Computed values

- Li2V2O3Te3 [R3, no. 146]: DFT (PBEsol) net moment 0.39 μB per atom
- Tl5Sb4Bi [I-4m2, no. 119]: DFT-LDA energy of formation 0.19 eV per atom
- SiGe [P3m1, no. 156]: DFT-LDA (remark: without LO-TO splitting) top optical phonon 490 cm⁻¹ [experiment: Si0.5Ge0.5 (diamond-type random alloy, Fd-3m): highest zone-centre phonon 490 cm⁻¹ (film, 300 K, Raman scattering)]
- Cr [Im-3m]: DFT (PBEsol) density of states within about 0.2 eV of the Fermi level 0.688 states/eV per atom, mean Fermi velocity 5.417 10⁵ m/s, Drude plasma energy (mean over directions) 7.380 eV, resistivity times mean free path, ρλ (mean over directions) 5.653 10⁻¹⁶ Ω m²
- NaMnAs [P4/nmm, no. 129], +2.25% [110]/[001] shear strain: DFT (PBE) net moment 0.00 μB per atom
- MgZnO2 [I41/amd], +0.5% uniaxial strain along [100]: PBEsol+D3 energy relative to the unstrained cell 0.200 meV/atom, uniaxial stress, positive in tension 1.347 GPa
- CaZrPd4Bi2 [R-3m], +0.5% biaxial strain in the (0001) plane: PET-MAD-S 1.6 (machine-learned potential) volume 20.7 Å³ per atom
- BiSb3Te6 [R3m, no. 160], +1% uniaxial strain parallel to [1-100]: PBE+D3(BJ) lattice constant a 4.330 Å, lattice constant c 59.69 Å, density 6.932 g/cm³, mean distance to the nearest neighbour 3.050 Å, shortest distance from Bi to its first shell of neighbours 3.061 Å, longest distance from Bi to its first shell of neighbours 3.234 Å
- FeSi2 [P4/mmm], +1.5% uniaxial strain along [100]: LAK volume 12.5 Å³ per atom [experiment: unstrained FeSi2 (P4/mmm): volume 12.47 Å³/atom (diffraction)]
- Li2MnCu2O4 [Cmcm, no. 63]: PBE+U energy of formation -1.50 eV per atom
- CdSn3O4 [P4mm]: rev-vdW-DF2 volume 18.0 Å³ per atom
- Cd2Zn3S4Se [R3m, no. 160]: DFT (PBEsol) energy of formation -0.68 eV per atom